Task: estimate the DFT-LDA result for KSbS2 (space group C2/c).
Answer: calculated energy band gap 1.42 eV
Experimentally, KSbS2 (C2/c) has a band gap of 1.67 eV (polycrystal, 300 K, database entry flagged as not calculated).

Q: What does r2SCAN meta-GGA give for BaSbO2Cl (space group Cmcm)?
A: The calculated energy band gap is 3.33 eV.

Task: estimate the vdW-DF2 result for orthorhombic cadmium titanium oxide (space group Cmc21, #36) (on the lattice of ZnTiO3).
Answer: calculated energy band gap 2.13 eV
Experiment gives unstrained CdTiO3 (phase not stated) a band gap of 2.8 eV.

Q: What does r2SCAN meta-GGA give for tetragonal CaAg3Ge (space group P4mm, #99)?
A: The calculated energy band gap is 0.00 eV.

Q: What does optPBE-vdW give for tetragonal Ta2Ge3 (space group I4/mmm, #139)?
A: The calculated energy band gap is 0.00 eV.

Q: What does HSE06+D3(BJ) give for trigonal Ta4Se3S5 (space group P3m1, #156) (on the lattice of Pd4Se3S5)?
A: The calculated energy band gap is 0.00 eV.

Task: estimate the r2SCAN+rVV10 result for hexagonal SrPd2Al3 (space group P6/mmm, #191).
Answer: calculated energy band gap 0.00 eV

Q: What does QSGW give for rhombohedral Li2TiTeO6 (space group R3, #146)?
A: The calculated energy band gap is 6.35 eV.
In the lab, Li2TiTeO6 (Pnn2) shows a band gap of 3.67 eV.

Q: What does HSE06 hybrid DFT give for orthorhombic CaPtGeSi2 (space group Fmm2, #42)?
A: The calculated energy band gap is 0.00 eV.

Task: estimate the r2SCAN meta-GGA result for tetragonal CaMgSe2 (space group P4/mmm, #123) (-0.5% biaxial strain in the (100) plane).
Answer: calculated energy band gap 1.91 eV

Task: estimate the HSE06 hybrid DFT result for orthorhombic WPt (space group Amm2, #38).
Answer: calculated energy band gap 0.00 eV

Q: What does HSE06 hybrid DFT give for MgYZn4 (space group P6/mmm)?
A: The calculated energy band gap is 0.00 eV.